PBE run on cubic Lu3Co6Si2 (Im-3m, No. 229) finished: volume = 15 Å³/atom
PBE run on rhombohedral In4Ga3PAs6 (R3m, No. 160), -0.5% [0001] uniaxial strain finished: volume = 27 Å³/atom
rigid-ion Morse (force field) run on monoclinic Zr2TiGeO8 (Cm, No. 8), ε_biax = -3.6% in the (010) plane (remark: doubtful: it relaxed to a cell whose proportions differ from the given one's by over 8%) finished: volume = 12 Å³/atom
PET-MAD-S 1.6 (machine-learned potential) run on Sc4InN5 (R-3m), -0.75% biaxial strain in the (10-10) plane finished: volume = 11 Å³/atom
PBEsol run on orthorhombic WTiGe2 (Pmm2, No. 25), -1.5% [001] uniaxial strain finished: volume = 15 Å³/atom
PBE+U run on tetragonal Na2Y2Mn3O10 (I4/mmm, No. 139) finished: volume = 11 Å³/atom
PBE run on HfTaNb2N4 (C2/m), +1% uniaxial strain along [100] finished: volume = 11 Å³/atom
PET-MAD-S 1.6+D3(BJ) (machine-learned potential) run on trigonal In2GaAlN4 (P3m1, No. 156) finished: volume = 13 Å³/atom
r²SCAN+rVV10 run on rhombohedral Li2NbBiO6 (R-3, No. 148), ε_biax = -3% in the (11-20) plane finished: volume = 11 Å³/atom
PET-OMat-S (machine-learned potential) run on Hf2NbTi2C5 (Imm2) finished: volume = 11 Å³/atom
MACE-MPA-0 (machine-learned potential) run on tetragonal SmMn2Si2 (I4/mmm, No. 139), ε_biax = -3% in the (001) plane finished: volume = 16 Å³/atom
vdW-DF-C09 run on orthorhombic FeCoPtNi (Pmm2, No. 25), -1.6% [010] uniaxial strain finished: volume = 12 Å³/atom
PBE run on monoclinic Fe2Co2Pd3Ni (P2/m, No. 10), ε_biax = +1.6% in the (001) plane finished: volume = 13 Å³/atom
PBE run on rhombohedral W3Fe (R-3m, No. 166) finished: volume = 15 Å³/atom
PET-OMAD-S (machine-learned potential) run on zinc-blende aluminum nitride, ε_biax = -1.6% in the (110) plane finished: volume = 10 Å³/atom [experimental value: unstrained AlN (P63mc): volume 10.43 Å³/atom (diffraction)]
PBE run on rhombohedral ZnNiO2 (R-3m, No. 166) finished: volume = 10 Å³/atom
PBE run on orthorhombic Ca2AgGe (Amm2, No. 38) finished: volume = 26 Å³/atom
PBE run on Dy3MnAlS7 (P63) finished: volume = 20 Å³/atom
r2SCAN run on PtSn4 (Ccce), -1.5% uniaxial strain along [001] finished: volume = 24 Å³/atom [experimental value: unstrained PtSn4 (Ccce): volume 23.39 Å³/atom (diffraction)]
PBE+D3(BJ) run on monoclinic BiSbTe3 (Cm, No. 8) finished: volume = 32 Å³/atom
PBE run on CsCa4AsO3 (P-6m2) finished: volume = 26 Å³/atom
r2SCAN run on tetragonal TiTaC2 (P4/mmm, No. 123) finished: volume = 11 Å³/atom
r²SCAN+D3(BJ) run on trigonal In3GaTe2Se2 (P3m1, No. 156), ε_biax = +2.4% in the (0001) plane finished: volume = 32 Å³/atom
PBE run on orthorhombic MgCd2SSe2 (Imm2, No. 44) finished: volume = 27 Å³/atom
PET-OMat-S+D3(BJ) (machine-learned potential) run on tetragonal BaSrHf2O6 (P4/mmm, No. 123), ε_biax = -2% in the (001) plane finished: volume = 14 Å³/atom
PET-OMat-S (machine-learned potential) run on trigonal ordered Sn0.25Si0.25Ge0.5 (P3m1, No. 156), ε_biax = -1.5% in the (0001) plane finished: volume = 25 Å³/atom
PET-MAD-S 1.6 (machine-learned potential) run on Nb4AsP3 (C2), +1% biaxial strain in the (010) plane finished: volume = 17 Å³/atom
GFN1-xTB (tight binding) run on rhombohedral Ga3Al2NP4 (R3m, No. 160) finished: volume = 20 Å³/atom
PBEsol run on hexagonal Sc3CuS3Te2 (P-62m, No. 189) finished: volume = 32 Å³/atom
PET-OMAD-S (machine-learned potential) run on rhombohedral ordered Ga0.6In0.4P (R3m, No. 160) finished: volume = 22 Å³/atom
r²SCAN+rVV10 run on rhombohedral VNbCB (R3m, No. 160), +2% [0001] uniaxial strain finished: volume = 11 Å³/atom
PBEsol run on orthorhombic MoSi (Cmmm, No. 65) finished: volume = 14 Å³/atom